Benchmark for LaNiO3 (R-3c)

Bulk modulus
- calculated, DFT (r2SCAN): 186 GPa
- calculated, DFT (PBEsol): 190 GPa
- calculated, r²SCAN+U: 174 GPa
- expt.: 188 GPa (powder, room-temperature measurement)

Lattice constant c
- calculated, DFT (PBE): 13.11 Å
- calculated, PBE+U: 13.14 Å
- calculated, DFT (r2SCAN): 13.08 Å
- calculated, DFT (PBEsol): 12.94 Å
- expt.: 13.157 Å (rhombohedral perovskite)
- expt.: 13.178 Å (trigonal (rhombohedral) perovskite, 300 K, hexagonal setting, powder XRD)
- expt.: 13.136 Å (295 K, synchrotron powder X-ray diffraction)
- expt.: 13.146 Å (rhombohedral, hexagonal axes)

Thermal expansion at 300 K
- calculated, r²SCAN+U: 10.4 10⁻⁶/K
- expt.: 12.5 10⁻⁶/K (rhombohedral)
- expt.: 12.3 10⁻⁶/K (298 to 1073 K, oxygen-nonstoichiometric (3-δ), may include chemical expansion)
- expt.: 13.7 10⁻⁶/K (polycrystal, 56.5% dense, 298 to 1223 K, dilatometry in air)